Simulation summary

[an estimate of Ce³⁺'s light (r2SCAN+U ΔSCF and a learned potential's force constants)] strontium selenite (SrSeO3) (P2_1/m, #11): estimated Stokes shift of the Ce³⁺ emission = 0.47 eV, estimated bandwidth of each component of the Ce³⁺ emission doublet at room temperature = 271 meV
[an estimate of Ce³⁺'s light (PBEsol ΔSCF and a learned potential's force constants)] Ba2Si5N8 (Pmn21): estimated Stokes shift of the Ce³⁺ emission = 0.21 eV, estimated bandwidth of each component of the Ce³⁺ emission doublet at room temperature = 193 meV
[an estimate of Ce³⁺'s light (r2SCAN+U ΔSCF and a learned potential's force constants)] SrHgSiS4 (Ama2, #40): estimated Stokes shift of the Ce³⁺ emission = 0.15 eV, estimated bandwidth of each component of the Ce³⁺ emission doublet at room temperature = 147 meV
[an estimate of Ce³⁺'s light (PBEsol ΔSCF and a learned potential's force constants)] BaLaGaO4 (barium lanthanum gallium oxide) (P2_12_12_1, #19): estimated Stokes shift of the Ce³⁺ emission = 0.29 eV, estimated bandwidth of each component of the Ce³⁺ emission doublet at room temperature = 222 meV
[an estimate of Ce³⁺'s light (PBEsol ΔSCF and a learned potential's force constants)] KGd(CO3)2 (Pmc2_1, #26): estimated Stokes shift of the Ce³⁺ emission = 0.26 eV, estimated bandwidth of each component of the Ce³⁺ emission doublet at room temperature = 218 meV
[an estimate of Ce³⁺'s light (r2SCAN+U ΔSCF and a learned potential's force constants)] BaZn2O3 (Immm): estimated Stokes shift of the Ce³⁺ emission = 0.23 eV, estimated bandwidth of each component of the Ce³⁺ emission doublet at room temperature = 195 meV
[an estimate of Ce³⁺'s light (r2SCAN+U ΔSCF and a learned potential's force constants)] Tl3GdI6 (thallium gadolinium iodide) (C2, #5): estimated Stokes shift of the Ce³⁺ emission = 0.07 eV, estimated bandwidth of each component of the Ce³⁺ emission doublet at room temperature = 104 meV
[an estimate of Ce³⁺'s light (r2SCAN+U ΔSCF and a learned potential's force constants)] orthorhombic perovskite lanthanum yttrium oxide, site: Y: estimated Stokes shift of the Ce³⁺ emission = 0.33 eV, estimated bandwidth of each component of the Ce³⁺ emission doublet at room temperature = 246 meV
[an estimate of Ce³⁺'s light (r2SCAN+U ΔSCF and a learned potential's force constants)] Ba2LuSbO6 (Fm-3m): estimated Stokes shift of the Ce³⁺ emission = 0.20 eV, estimated bandwidth of each component of the Ce³⁺ emission doublet at room temperature = 187 meV
[an estimate of Ce³⁺'s light (r2SCAN+U ΔSCF and a learned potential's force constants)] Ba2GaHP4O14 (P-1, #2): estimated Stokes shift of the Ce³⁺ emission = 0.25 eV, estimated bandwidth of each component of the Ce³⁺ emission doublet at room temperature = 200 meV
[an estimate of Ce³⁺'s light (r2SCAN+U ΔSCF and a learned potential's force constants)] Na3GdI3Br3 (Cm, #8): estimated Stokes shift of the Ce³⁺ emission = 0.09 eV, estimated bandwidth of each component of the Ce³⁺ emission doublet at room temperature = 114 meV
[an estimate of Ce³⁺'s light (r2SCAN+U ΔSCF and a learned potential's force constants)] GdAG (Gd3Al5O12) (Ia-3d, #230): estimated Stokes shift of the Ce³⁺ emission = 0.33 eV, estimated bandwidth of each component of the Ce³⁺ emission doublet at room temperature = 254 meV
[an estimate of Ce³⁺'s light (PBEsol ΔSCF and a learned potential's force constants)] BaSiN2 (Cmce): estimated Stokes shift of the Ce³⁺ emission = 0.35 eV, estimated bandwidth of each component of the Ce³⁺ emission doublet at room temperature = 240 meV
[an estimate of Ce³⁺'s light (r2SCAN+U ΔSCF and a learned potential's force constants)] BaCaCl4 (barium calcium chloride) (P2/c, #13): estimated Stokes shift of the Ce³⁺ emission = 0.14 eV, estimated bandwidth of each component of the Ce³⁺ emission doublet at room temperature = 145 meV
[an estimate of Ce³⁺'s light (PBEsol ΔSCF and a learned potential's force constants)] SrLu2O4 (Pnma): estimated Stokes shift of the Ce³⁺ emission = 0.25 eV, estimated bandwidth of each component of the Ce³⁺ emission doublet at room temperature = 213 meV
[an estimate of Ce³⁺'s light (r2SCAN+U ΔSCF and a learned potential's force constants)] sodalite-type Sr4Al6O12Te: estimated Stokes shift of the Ce³⁺ emission = 0.07 eV, estimated bandwidth of each component of the Ce³⁺ emission doublet at room temperature = 107 meV